DFT results

r2SCAN predicts that KZn₄Sb₃ [P4/mmm] has a N(E) within ~0.2 eV of EF of 0.116 states/eV per atom.

r2SCAN predicts that Hf2TaSe3Te3 [P3m1] (remark: doubtful: it includes the strain energy of another functional's geometry) has a formation energy from the elements of -1.03 eV atom⁻¹.

PET-MAD-S 1.6 (machine-learned potential) gives CdSnAsSb [I2₁2₁2₁] a VRH shear modulus G of 20.17 GPa, a Hill-averaged Young's modulus of 52.90 GPa, a Poisson's ratio (Hill) of 0.312, a longitudinal sound velocity vl (polycrystalline) of 3.616 km/s, a transverse sound velocity vt of the polycrystalline aggregate of 1.891 km/s and a θD^el of 199.4 K.

HSE06 predicts that Fe5SiAs [P4/mmm] has a N(E) within ~0.2 eV of EF of 0.320 states/eV per atom, a spin polarisation in the vicinity of the Fermi level of -18.52 % and a maximum site-projected spin moment of 2.738 μB.

r2SCAN+rVV10 gives paramontroseite VO₂ (-2.4% (010) biaxial strain) a mean atomic volume of 9.9 Å³ per atom. Experiment gives unstrained VO2 (Pnma) a volume of 11.21 Å³/atom (diffraction).

PBEsol gives Ba3As5PN8O6 [P1] (remark: doubtful: the cell isn't fully relaxed) a mean atomic volume of 14.4 Å³ per atom.

SG4 predicts that RbCuC2 [P4/mmm] has a formation energy from the elements of 0.43 eV atom⁻¹.

vdW-DF-cx predicts that Hg₄MgZnSe₄Te₂ [C222] has a maximum zone-centre phonon frequency ω_max of the modelled cell of 272.2 cm-1.

PBEsol on HSE06 bands+SOC predicts that Sc₂InGaN₄ [P2/m] (+0.8% (001) biaxial strain) has a 300 K electron mobility averaged over x, y and z of 132.6 cm²/(V s), an electron mobility μn (avg. in strained plane, T = 300 K) of 148.5 cm²/(V s), an electron mobility perpendicular to the strained plane at 300 K of 100.7 cm²/(V s), an orientation-averaged mobility of holes at 300 K of 90.08 cm²/(V s), a mean in-plane hole mobility at 300 K (plane of strain) of 72.92 cm²/(V s) and a component of the hole mobility tensor normal to the strained plane at 300 K of 124.4 cm²/(V s).

PBEsol gives Sc₂MnAuC [P4/mmm] (6 GPa) (remark: not the ground state) a net magnetic moment μ of 0.00 μB/atom.

r2SCAN gives In₃Sn [Pm-3m] a mean atomic volume of 26.5 Å³ per atom.

HSE06+D3 predicts that TeP2O6F2 [P-3] has a lowest optical phonon frequency at Γ (imaginary shown as negative) of 23.53 cm-1.